Simulation summary

Calculations on NiAs-type MnSb (P6₃/mmc) (+2% biaxial strain in (0001), no Poisson relaxation) with SevenNet-0 (machine-learned potential) yield a strain energy Es of 5.648 meV atom⁻¹ and a mean in-plane stress σ∥ (positive = tensile) of 2.173 GPa.
Calculations on Ba₃SnTi₂O₉ (P4/mmm) (+1.6% strain applied along the [001] axis) with rigid-ion Morse (force field) yield an atomic volume of 13.3 Å3/atom.
Calculations on HfTaTi2Si4 (Pmm2) (at 6 GPa) with DFT (PBE) yield a calculated electronic band gap of 0.00 eV.
Calculations on HfWC2 (R-3m) with DFT-LDA yield a lowest q = 0 optical phonon frequency ν_opt (minus sign if imaginary) of 103.3 cm-1.
Calculations on HfZr₂N₃ (Cmcm) (-1% equibiaxial strain in (001)) with DFT (PBEsol) yield a cell parameter a of 4.489 Å, a lattice parameter b of 13.46 Å, a c lattice constant of 4.554 Å, a ρ of 9.726 g/cm^3, a mean nearest-neighbour distance of 2.226 Å and a minimum first-shell coordination distance d_min of N of 2.203 Å.
Calculations on ordered SrHf₀.₅Ti₀.₅O₃ (P4/mmm) (at a pressure of 3 GPa) with DFT (PBEsol) yield a relative change in volume ΔV/V0 of -1.611 %.
Calculations on bcc In (body-centred cubic before optimization) with DFT (PBE) yield a D(E) averaged from about 0.2 eV below to about 0.2 eV above EF of 0.472 states/eV per atom, a mean Fermi speed of 14.64 10⁵ m/s, a C11 of 35.46 GPa, a C12 of 36.75 GPa and a C44 of 9.87 GPa.
Calculations on ordered Ta₀.₆Nb₀.₄C (R3̄m) (+1% equibiaxial strain in (0001)) with DFT (PBE) yield an atomic volume of 11.4 Å3/atom.
With DFT (PBE), we obtain for ordered Zr₀.₂₅Hf₀.₇₅O₂ (Cmmm) a cell parameter a of 6.888 Å, a lattice parameter b of 6.895 Å, a c lattice constant of 6.479 Å, a ρ of 8.145 g/cm^3, a mean nearest-neighbour distance of 2.099 Å and a minimum first-shell coordination distance d_min of O of 2.095 Å.
Calculations on CSi2 (P3m1) with GFN1-xTB (tight binding) (remark: doubtful: it relaxed to a cell whose proportions differ from the given one's by over 8%) yield an atomic volume of 14.4 Å3/atom.
With DFT (PBE), we obtain for Nb₃Mn₈Si (P3m1) a formation enthalpy of -0.15 eV per atom.
As measured, unstrained H4NF (P63mc) has a volume of 10.17 Å³/atom (diffraction). Calculations on H₄NF (P6₃mc) (+0.5% equibiaxial strain in (0001)) with DFT-LDA yield an atomic volume of 9.6 Å3/atom.
With SCAN, we obtain for La2YScO6 (P3m1) a direction-averaged hole mass mh (harmonic mean) of 2.850 m_e.
Calculations on Co₂OS (P6̄m2) (at a pressure of 10 GPa) with DFT (PBE) (remark: doubtful) yield a D(E) averaged from about 0.2 eV below to about 0.2 eV above EF of 0.588 states/eV per atom.
With PBE+U, we obtain for NaEu₂AlP₃ (C2/m) a net spin moment of 2.00 μB/atom.
Calculations on MgCo₂O₄ (Pmmn) with DFT (PBE) yield a me* of 1.06 m_e.
With r2SCAN meta-GGA, we obtain for β-Ge₃N₄ (+1.6% strain applied along the [0001] axis) a calculated electronic band gap of 2.57 eV.
With vdW-DF-cx, we obtain for CuAu-I Al₀.₅Ga₀.₅As a calculated minimum direct band gap of 0.925 eV.
Calculations on 1T-Li₂MnO₂ with DFT (PBEsol) (remark: without LO-TO splitting) yield a top zone-centre optical mode of 571 cm-1.
With PET-OMat-S (machine-learned potential), we obtain for HfNbTi₂O₈ (Cmm2) a shear modulus (VRH average) of 97.95 GPa and an isotropic Young's modulus in the Voigt–Reuss–Hill (VRH) scheme of 253.2 GPa.
Calculations on an atomically thin sheet of NiO₈I₂ with DFT (PBEsol) yield a net spin moment of 0.18 μB/atom.
Calculations on ordered Sn₀.₅Ge₀.₂₅Si₀.₂₅O₂ (Cmmm) (-1% equibiaxial strain in (010)) with DFT (PBEsol) (remark: without LO-TO splitting) yield a top zone-centre optical mode of 824 cm-1.
Calculations on NiHfO₃ (R3c) (constrained to the NiTiO₃ lattice) with HSE06 hybrid DFT yield a net spin moment of 0.00 μB/atom.
Calculations on tetragonal Ruddlesden-Popper Sr₃Hf₂O₇ (+2.4% strain along [110], no Poisson relaxation) with DFT (PBE) yield a direction-averaged hole mass mh (harmonic mean) of 1.443 m_e, a strain energy Es of 5.829 meV atom⁻¹ and a uniaxial stress (tension positive) of 5.385 GPa.